When TiRuIr$_6$ (P4/mmm) is calculated with vdW-DF, the enthalpy of formation is -0.34 eV per atom.
When NbCoNiAl (F-43m) is calculated with r2SCAN meta-GGA, the V/N is 13.2 Å^3/atom.
When YHf2N3 (P-3m1) (-1% uniaxial strain along [0001]) is calculated with mBEEF, the V/N is 12.1 Å^3/atom.
In the lab, unstrained NbCr2 (Fd-3m) shows a volume of 14.13 Å³/atom (diffraction). When C15 NbCr$_2$ (+1.6% uniaxial strain along [001]) is calculated with HSE06 hybrid DFT, the V/N is 13.5 Å^3/atom.
When Ti$_4$SnN$_2$O (P$\bar{6}$m2) is calculated with PET-OMat-S (machine-learned potential) (remark: without LO-TO splitting), the highest Γ-point phonon frequency is 609 cm^-1.
When vacancy-ordered layered perovskite cesium bismuth bromide (-3% biaxial strain in the (0001) plane) is calculated with HSE06 hybrid DFT, the lattice strain perpendicular to the (0001) planes is 2.311 %.
We ran DFT (PBEsol) on PbZn3TeSeS2 (Pm) and found that its bulk modulus B is 49 GPa.
We ran SevenNet-0 (machine-learned potential) on VPdPt$_2$ (P4/mmm) and found that its highest Γ-point phonon frequency of the simulation cell is 186.7 cm^-1 and its mixing energy relative to VPt$_3$ and VPd$_3$ in the Pm$\bar{3}$m structure is -15.13 meV per atom.
We ran DFT (PBEsol) on SrBeSbH (P3m1) (+3% uniaxial strain along [0001], other dimensions held) and found that its lowest Γ-point phonon frequency excluding acoustic modes (imaginary reported as negative) is 117.1 cm^-1.
We ran r2SCAN meta-GGA on In$_2$Ga$_4$NP$_4$As (P1) (-1% biaxial strain in the (100) plane) and found that its lowest Γ-point phonon frequency excluding acoustic modes (imaginary reported as negative) is 67.83 cm^-1.
When TaMoW3 (I4mm) is calculated with rMS-RPBEl (remark: doubtful: it includes the strain energy of another functional's geometry), the enthalpy of formation is -0.08 eV per atom.
When LaAuSi (I-4m2) is calculated with DFT (PBEsol), the enthalpy of formation is -0.84 eV per atom.
We ran HSE06 hybrid DFT on NbZr$_2$TiN$_4$ (Pmm2) and found that its calculated band gap E$_g$ is 0.00 eV.
When CsC2O2 (C2/m) (+1.2% uniaxial strain along [010]) is calculated with r2SCAN meta-GGA, the V/N is 18.9 Å^3/atom.
We ran rSCAN on InSnSb (P6$_3$mc) and found that its V/N is 30.1 Å^3/atom.
We ran OFR2 on Na$_3$AgI$_3$Br (Pm$\bar{3}$m) and found that its enthalpy of formation is -1.26 eV per atom.
We ran DFT (PBEsol) on GaB$_3$PAs$_3$ (Cm) (remark: without LO-TO splitting) and found that its highest Γ-point phonon frequency is 712 cm^-1.
When wurtzite beryllium sulfide (+2% biaxial strain in the (0001) plane) is calculated with AM05, the V/N is 14.8 Å^3/atom.
When BeHgZnS$_3$ (Imm2) is calculated with r2SCAN meta-GGA, the maximum first-shell bond length around mercury is 2.539 Å.
When Na$_2$HgBi (Cmcm) (on the lattice of Na2AuBi) is calculated with DFT (PBEsol), the average distance from each atom to its closest neighbor is 3.043 Å and the average Hg-site bond length (4 nearest neighbors) is 2.966 Å.
When Sr$_2$Mg$_4$Pt$_2$SnPb (Amm2) is calculated with r2SCAN+SOC, the average DOS within approximately ±0.4 eV of the Fermi level is 0.506 states/eV per atom and the mixing energy relative to SrMg$_2$PtSn and SrMg$_2$PtPb in the I4mm structure is 0.661 meV per atom.
We ran DFT (PBEsol) on AlSnGe2C3N (Pm) and found that its V/N is 12.6 Å^3/atom.
We ran HSE06 hybrid DFT on TaNb$_5$S$_6$ (P$\bar{3}$1m) and found that its calculated band gap E$_g$ is 0.00 eV.
We ran DFT (PBEsol) on La3Ni2Au (P4/mmm) and found that its calculated density is 8.961 g/cm3, its average distance from each atom to its closest neighbor is 3.053 Å, its lattice parameter a is 3.546 Å, its lattice constant c is 10.77 Å and its average La-site bond length (14 nearest neighbors) is 3.290 Å.
As measured, unstrained CrB2 (hexagonal C32 (AlB2-type), P6/mmm) has an ordered moment of 0.5 μB (single crystal, for Cr, neutron scattering). When AlB2-type chromium diboride (P6/mmm) (+0.75% shear strain between [1-100] and [11-20]) is calculated with LAK, the average DOS within approximately ±0.2 eV of the Fermi level is 0.300 states/eV per atom, the ⟨v$_F$⟩ is 4.382 10⁵ m/s, the spin polarization near the Fermi level is 54.85 %, the maximum atom-resolved spin moment is 2.318 Bohr magnetons, the strain energy is 0.383 meV per atom and the shearing stress (τ) is 2.019 GPa.
When Tl$_2$Ga$_2$AlAs$_5$ (I$\bar{4}$m2) is calculated with DFT (PBEsol), the lowest Γ-point phonon frequency excluding acoustic modes (imaginary reported as negative) is 30.60 cm^-1.
We ran PET-MAD-S 1.6 (machine-learned potential) on ordered Sn$_{0.5}$Ge$_{0.5}$S$_2$ (P2$_1$) and found that its arithmetic mean of the Voigt and Reuss shear moduli is 8.04 GPa, its polycrystalline Young's modulus (Hill) is 20.97 GPa, its highest Γ-point phonon frequency of the simulation cell is 423.0 cm^-1, its mixing energy relative to SnS$_2$ and GeS$_2$ in the P21 structure is -15.25 meV per atom, its VRH Poisson's ratio is 0.304 and its v$_L$ (polycrystal) is 2.971 km/s.
We ran DFT-LDA on rock-salt lanthanum monoselenide (Fm$\bar{3}$m) and found that its average DOS within approximately ±0.2 eV of the Fermi level is 0.577 states/eV per atom, its ⟨v$_F$⟩ is 7.061 10⁵ m/s, its arithmetic mean of the Voigt and Reuss shear moduli is 35.71 GPa, its polycrystalline Young's modulus (Hill) is 93.73 GPa, its elastic stiffness coefficient c$_{11}$ is 209.8 GPa and its elastic stiffness coefficient c$_{12}$ is 19.90 GPa.
When K6O2S (P-31m) (at 1.5 GPa) is calculated with DFT (PBEsol) (remark: without LO-TO splitting), the highest Γ-point phonon frequency is 318 cm^-1.
In the lab, unstrained SrSiO3 (C2/c) shows a volume of 14.92 Å³/atom (293 K, diffraction). When α-strontium metasilicate (+1.2% biaxial strain in the (001) plane) is calculated with r2SCAN meta-GGA, the V/N is 15.1 Å^3/atom.
We ran r2SCAN meta-GGA on KMgTeI (P3m1) and found that its lowest Γ-point phonon frequency excluding acoustic modes (imaginary reported as negative) is 42.57 cm^-1, its Tr(κ$_L$)/3 at 300 K is 1.496 W/m-K, its lattice thermal conductivity perpendicular to the c axis at 300 K is 1.669 W/m-K, its c-axis phonon thermal conductivity κ$_{ph}$ at T = 300 K is 1.148 W/m-K and its mean phonon thermal conductivity κ$_{ph}$ at 300 K, excluding phonon-isotope scattering is 1.516 W/m-K.
When L10 PtPd (P4/mmm) is calculated with HSE06 hybrid DFT (remark: doubtful: it includes the strain energy of another functional's geometry), the enthalpy of formation is -0.04 eV per atom.